HSE06@PBE predicts that AsBGaSb (No. 160) has a calculated direct band gap of 1.485 eV. DFT-LDA gives cristobalite-type AsBO4 (at 2.5 GPa) a calculated direct band gap of 4.911 eV. GW (G0W0 from PBE) gives BN (F-43m) a calculated direct band gap of 10.95 eV. Experiment gives BN (hexagonal (h-BN), P63/mmc) a smallest direct gap of 6.4 eV (film, 300 K, photocurrent spectroscopy). HSE06 hybrid DFT gives HfPtSi (No. 216) a calculated direct band gap of 2.847 eV. HSE06@PBE gives wurtzite MgTe a calculated direct band gap of 3.280 eV. When it is measured, the band gap is 3.49 eV (β, wurtzite, direct). GW (G0W0 from PBE) gives periclase (MgO) a calculated direct band gap of 7.169 eV. In the lab, it shows a band gap of 7.67 eV (rocksalt, direct). HSE06@PBE gives Al2GaN3 (No. 156) a calculated direct band gap of 4.338 eV. As measured, Al2GaN3 (alloy, P63mc) has a band gap of 4.87 eV (film, optical transmittance and reflectance). HSE06@PBE gives wurtzite ZnS (P63mc) a calculated direct band gap of 3.504 eV. Measurements on ZnS (P63mc) find a band gap of 3.91 eV (2H, 2 K, gap at Gamma). r2SCAN meta-GGA predicts that AlP2Sc (No. 156) has a calculated direct band gap of 2.159 eV. PBE0@PBE predicts that Ba2O6WZn (No. 225) has a calculated direct band gap of 5.600 eV. LAK gives Ge2STe (No. 166) (remark: doubtful: the gap is so narrow that the bands may be crossed or inverted) a calculated direct band gap of 0.138 eV. DFT-LDA predicts that AlN3ScY (No. 156) has a calculated direct band gap of 1.377 eV. DFT-LDA predicts that calcite-type ScBO3 (R-3c) (at 3 GPa) has a calculated direct band gap of 4.215 eV. HSE06 hybrid DFT predicts that TiNiSi (F-43m) (-1.2% uniaxial strain along [001]) has a calculated direct band gap of 1.733 eV. B3LYP predicts that Al2As3In (No. 119) (constrained to the InAl2Sb3 lattice) has a calculated direct band gap of 0.458 eV. DFT-LDA gives Al3As2P (No. 156) (biaxially strained by +1% in the (10-10) plane) a calculated direct band gap of 1.868 eV. PBE+SOC predicts that BaSe (No. 225) (constrained to the BaS lattice) has a calculated direct band gap of 1.730 eV. In the lab, unstrained BaSe (NaCl type, Fm-3m) shows a smallest direct gap of 3.66 eV (single crystal, 2 K, direct gap at X point). rSCAN gives Al2As2InN (No. 119) (biaxially strained by +2% in the (001) plane) a calculated direct band gap of 0.252 eV. HSE06@PBE gives AlAsIn2P2 (No. 119) a calculated direct band gap of 1.614 eV. PBE+D3 gives wurtzite ZnO (P63mc) (at 4 GPa) a calculated direct band gap of 0.782 eV. When ZnO (hexagonal, P63mc) at ambient pressure is measured, the band gap is 3.35 eV. DFT (PBEsol) gives CuPt-ordered GaAlAs2 (R3m) a calculated direct band gap of 0.816 eV. HSE06@PBE predicts that zinc-blende AsGa (No. 216) (at 1 GPa) has a calculated direct band gap of 1.384 eV. In the lab, AsGa (cubic, F-43m) at ambient pressure shows a band gap of 1.4 eV (298 K). DFT (PBEsol) predicts that TiSiO4 (F-43m) has a calculated direct band gap of 4.326 eV. DFT-LDA gives O3-NaCoO2 (R-3m) (+1% biaxial strain in the (0001) plane) a calculated direct band gap of 0.906 eV.